{"compound": "ScPbAsBr2", "space_group": "P-6m2", "method": "HSE06", "theoretical energy gap [eV]": 1.59}
{"compound": "tetragonal ScPb2SbO6", "space_group": "P4/mmm, tetragonal", "system": "uniaxial [110] strain of -3%", "method": "PBEsol", "theoretical energy gap [eV]": 1.99}
{"compound": "TaNi6Ge3Si3", "space_group": "P-6m2", "method": "PBEsol", "theoretical energy gap [eV]": 0.00}
{"compound": "orthorhombic Mg2Zn2S3Se", "space_group": "Amm2, orthorhombic", "method": "PBE", "theoretical energy gap [eV]": 2.10}
{"compound": "Cr2Te3", "space_group": "R-3", "system": "+3.6% uniaxial strain along [0001], other dimensions held", "method": "HSE06", "theoretical energy gap [eV]": 0.00}
{"compound": "tetragonal CuSn3O4", "space_group": "P4mm, tetragonal", "method": "rev-vdW-DF2", "theoretical energy gap [eV]": 0.00}
{"compound": "orthorhombic ZrTi3O8", "space_group": "Cmmm, orthorhombic", "system": "-2.4% biaxial strain parallel to (010)", "method": "vdW-DF", "theoretical energy gap [eV]": 2.00}
{"compound": "monoclinic YScAlN3", "space_group": "Cm, monoclinic", "method": "LDA", "theoretical energy gap [eV]": 0.29}
{"compound": "orthorhombic CoSnH3", "space_group": "Cmcm, orthorhombic", "system": "uniaxial [001] strain of +3%", "method": "r2SCAN+rVV10", "theoretical energy gap [eV]": 0.00}
{"compound": "orthorhombic LuAlZrO5", "space_group": "Amm2, orthorhombic", "system": "pressurized to 6 GPa", "method": "HSE06@PBE", "theoretical energy gap [eV]": 5.75}
{"compound": "MoSSe", "space_group": "Cm", "system": "+0.5% biaxial strain in the (100) plane", "measured": "MoSSe (P3m1): band gap 1.96 eV (film, 1 layer, 13 K, scanning tunnelling spectroscopy)", "method": "vdW-DF2", "theoretical energy gap [eV]": 0.66}
{"compound": "cubic BaSnO3", "space_group": "Pm-3m, cubic", "system": "pressurized to 6 GPa", "measured": "BaSnO3 (cubic perovskite, Pm-3m) at ambient pressure: band gap 2.97 eV (single crystal, 300 K, STEM-EELS)", "method": "HSE06@PBE", "theoretical energy gap [eV]": 2.59}
{"compound": "hexagonal HgSnS2", "space_group": "P-6m2, hexagonal", "method": "r2SCAN+rVV10", "theoretical energy gap [eV]": 0.25}
{"compound": "spinel MgGa2O4", "space_group": "Fd-3m, cubic", "system": "pressurized to 6 GPa", "method": "PBEsol", "theoretical energy gap [eV]": 3.52}
{"compound": "monoclinic GaAlO3", "space_group": "P21, monoclinic", "system": "uniaxial [100] strain of +1.5%", "measured": "GaAlO3 (alloy, R-3c): band gap 6.45 eV (film, XPS energy-loss onset)", "method": "revPBE", "theoretical energy gap [eV]": 3.51}
{"compound": "monoclinic TaNbNi2Al4", "space_group": "Cm, monoclinic", "system": "pressurized to 10 GPa", "method": "LDA", "theoretical energy gap [eV]": 0.00}
{"compound": "orthorhombic IrNbS", "space_group": "Pmn21, orthorhombic", "system": "lattice fixed to that of IrSbS", "method": "HSE06@PBE", "theoretical energy gap [eV]": 1.02}
{"compound": "Ba2ZrPbO6", "space_group": "P4/mmm", "method": "HSE06@PBE", "theoretical energy gap [eV]": 1.48}
{"compound": "monoclinic MoV3Se8", "space_group": "C2/m, monoclinic", "system": "-1.6% biaxial strain parallel to (001)", "method": "LDA", "theoretical energy gap [eV]": 0.00}
{"compound": "WMoS2Te2", "system": "sheet, +4.8% biaxial strain in its plane", "method": "PBEsol", "theoretical energy gap [eV]": 0.81}
{"compound": "rhombohedral Fe2O3", "space_group": "R-3c, rhombohedral", "system": "-3% biaxial strain parallel to (0001)", "measured": "unstrained Fe2O3 (α): band gap 2.2 eV (300 K, indirect)", "method": "WC", "theoretical energy gap [eV]": 0.00}
{"compound": "Li3OCl", "space_group": "Pm-3m", "method": "PBE0", "theoretical energy gap [eV]": 7.24}
{"compound": "rhombohedral Al3GaO6", "space_group": "R3, rhombohedral", "measured": "Al3GaO6 (alloy, R-3c): band gap 7.88 eV (film, XPS energy-loss onset)", "method": "PBE", "theoretical energy gap [eV]": 4.60}
{"compound": "monoclinic WMoS3Se", "space_group": "Cm, monoclinic", "system": "applied [001]–[010] shear of +4.5%", "method": "PBE", "theoretical energy gap [eV]": 0.95}
{"compound": "hexagonal KSrCO3F", "space_group": "P-6m2, hexagonal", "system": "+3% biaxial strain parallel to (11-20)", "measured": "unstrained KSrCO3F (P-6m2): optical gap 6.36 eV (single crystal, UV transmission cut-off wavelength)", "method": "PBE0@PBE", "theoretical energy gap [eV]": 6.44}
{"compound": "monoclinic Ge3SiO8", "space_group": "C2, monoclinic", "system": "+1.6% biaxial strain parallel to (010)", "method": "HSE06@PBE", "theoretical energy gap [eV]": 5.48}
{"compound": "orthorhombic WMoCu3Al3", "space_group": "Pmm2, orthorhombic", "system": "uniaxial [100] strain of -0.8%", "method": "LDA", "theoretical energy gap [eV]": 0.00}
{"compound": "tetragonal KScHf2O6", "space_group": "P4/mmm, tetragonal", "system": "lattice fixed to that of KScTi2O6", "method": "PBE", "theoretical energy gap [eV]": 1.90}
{"compound": "cubic BeY3PS4", "space_group": "P-43m, cubic", "method": "r2SCAN", "theoretical energy gap [eV]": 2.00}
{"compound": "Ge8SSe7", "space_group": "Pm", "system": "-2.4% biaxial strain in the (001) plane", "method": "HSE06@PBE", "theoretical energy gap [eV]": 0.73}
{"compound": "rhombohedral Sn3Ge3N8", "space_group": "R3, rhombohedral", "method": "HSE06@PBE", "theoretical energy gap [eV]": 1.83}
{"compound": "trigonal MnVAsP", "space_group": "P3m1, trigonal", "system": "pressurized to 6 GPa", "method": "PBEsol", "theoretical energy gap [eV]": 0.00}